Compound & Space group & Case & Functional & Remark & Result & measured \\
\hline
Al1 Cs1 Se2 & No. 15 & - & SCAN & - & electron effective mass m* 0.28 m_0 & - \\
Bi1 Sb1 Sc2 Ti2 & No. 107 & - & PET-MAD-S 1.6 (machine-learned potential) & - & C$_{44}$ 31.18 GPa; Voigt-Reuss-Hill Poisson ratio ν$_{VRH}$ 0.297; longitudinal sound speed in the polycrystalline material 4.211 km/s; polycrystalline transverse sound velocity 2.264 km/s; θ$_D$ from elastic constants 269.6 K & - \\
C$_3$H$_{20}$Cl$_2$N$_2$O$_5$Pt & No. 2 & P = 0.5 GPa & HSE06+D3(BJ) & - & volume 8.7 Å³ per atom & C3H20Cl2N2O5Pt (P-1) at ambient pressure: volume = 9.32 Å³/atom (150 K, diffraction) \\
Mg1 Te1 & No. 136 & +0.5% [100] uniaxial strain & HSE06 & - & computed minimum direct energy gap 3.283 eV; optical transition energy (median) 6.048 eV; energy relative to the unstrained structure 0.014 meV/atom; uniaxial stress (+ tensile, − compressive) 0.032 GPa & unstrained Mg1 Te1 (F-43m): band gap = 3.67 eV (2 K) \\
C20H16Br4FeS8Se8 & P-1 & -0.5% uniaxial strain along [010] & rVV10 & - & density of states N(E) averaged over approximately E$_F$ ± 0.4 eV 0.124 states/eV per atom; spin polarisation near the Fermi level -42.18 %; largest local magnetic moment (spin contribution) 3.595 μB & - \\
YAP (YAlO$_3$) & - & +1% biaxial strain parallel to (001), zero out-of-plane strain & HSE06+BSE & - & n(589 nm) with excitonic effects 2.028 & unstrained YAlO3 (Pnma): refractive index = 1.97 (mean index) \\
Ga4 In1 P3 Sb2 & No. 44 & +1.6% [001] uniaxial strain & PBEsol & - & energy relative to the unstrained structure 1.294 meV/atom; uniaxial stress (+ tensile, − compressive) 1.143 GPa & - \\
Ta3Nb2Ni & Cmmm & - & PBEsol & - & density of states N(E) averaged over approximately E$_F$ ± 0.2 eV 0.915 states/eV per atom & - \\
YRu & P63/mmc & - & PBEsol & without LO-TO splitting & highest optical phonon frequency at Γ 316 1/cm & - \\
Cr1 Cs1 O2 & No. 227 & - & r2SCAN & - & magnetization M 0.75 μ_B/atom & - \\
C4 Mo2 Nb1 Si1 & No. 156 & P3m1 configuration, 40% heteroatomic pairs & r2SCAN & - & a-axis lattice constant 3.218 Å; unit-cell parameter c 11.19 Å; calculated density 5.971 g/cm3; nearest-neighbor distance averaged over all atoms 1.964 Å & - \\
BeAg2SiTeSe3 & P1 & - & HSE06 & - & computed bandgap energy 2.18 eV & - \\
Fe1 Ni8 Pt2 & No. 12 & - & SevenNet-0 (machine-learned potential) & without LO-TO splitting & highest optical phonon frequency at Γ 255 1/cm & - \\
C1 Cd3 N2 Ti9 & No. 164 & - & optPBE-vdW & - & density of states N(E) averaged over approximately E$_F$ ± 0.4 eV 0.772 states/eV per atom & - \\
LuGaB2O6 & R-3 & +3% biaxial strain in the (0001) plane & r2SCAN & - & volume 10.2 Å³ per atom & - \\
scheelite-type YVO$_4$ & - & -4.5% [001] uniaxial strain & r2SCAN & - & computed bandgap energy 3.08 eV & unstrained YVO4 (I41/amd): band gap = 3.7 eV (phosphor host, Eu activated) \\
VNb2TiN4 & P3m1 & - & TM & doubtful: it includes the strain energy of another functional's geometry & ΔE$_f$ -1.26 eV atom⁻¹ & - \\
Te1 V1 & No. 63 & - & PET-OMat-S (machine-learned potential) & doubtful: it relaxed to a cell whose proportions differ from the given one's by over 8% & volume 22.0 Å³ per atom & Te1 V1 (P63/mmc): volume = 20.61 Å³/atom (diffraction) \\
Ba2 Bi1 O6 Ta1 & No. 38 & - & PBEsol & - & volume 16.6 Å³ per atom & - \\
C3 La2 Mo2 & No. 12 & +3% biaxial strain parallel to (100), zero out-of-plane strain & LAK & doubtful: the average over energy may be far from the value at the Fermi level itself, and can even change the other way & density of states N(E) averaged over approximately E$_F$ ± 0.2 eV 0.414 states/eV per atom & - \\
Al1 Hf1 In1 Zr1 & No. 99 & - & PBEsol & - & volume 19.8 Å³ per atom & - \\
Cu8 V1 & No. 139 & - & PET-OMat-S (machine-learned potential) & not the ground state; without LO-TO splitting & highest optical phonon frequency at Γ 252 1/cm & - \\
Ag1 Au3 Sn1 & No. 15 & - & r2SCAN & - & lowest optical phonon frequency at Γ (imaginary shown as negative) 29.98 1/cm & - \\
F6 Pb1 W1 & No. 87 & - & LAK & doubtful: it includes the strain energy of another functional's geometry & ΔE$_f$ -2.57 eV atom⁻¹ & - \\
Pt2 S1 Se7 Ta2 & No. 156 & - & HSE06+D3(BJ) & - & computed bandgap energy 0.00 eV & - \\
Cr5 Nb6 Ni1 & No. 71 & - & SevenNet-0 (machine-learned potential) & - & volume 14.7 Å³ per atom & - \\
D019 Ti$_3$Sn & - & +0.75% [0001] uniaxial strain & PET-MAD-S 1.6 (machine-learned potential) & - & volume 18.0 Å³ per atom & - \\
Ga2 Ge1 Mg1 O6 & No. 148 & - & PBEsol & - & lowest photon energy hν with α ≥ 10 μm⁻¹ 4.473 eV; R at 589 nm 11.17 %; optical constant n at 589 nm 2.004; optical extinction coefficient at a wavelength of 589 nm 0.000; optical constant n at 193 nm 2.292; optical extinction coefficient at a wavelength of 193 nm 0.352 & - \\
Ge1 Sb2 Te4 & No. 160 & +2.4% [11$\bar{2}$0] uniaxial strain & r2SCAN+rVV10 & - & volume 31.9 Å³ per atom & - \\
Bi1 In2 Ir1 O8 & No. 65 & - & vdW-DF2 & - & magnetization M 0.13 μ_B/atom & - \\
C$_4$H$_3$BrN$_2$ & No. 14 & - & PET-OMat-S+D3(BJ) (machine-learned potential) & without LO-TO splitting & highest optical phonon frequency at Γ 3126 1/cm & - \\
Mn13Fe3 & Amm2 & - & MEAM (force field) & without LO-TO splitting & highest optical phonon frequency at Γ 232 1/cm & - \\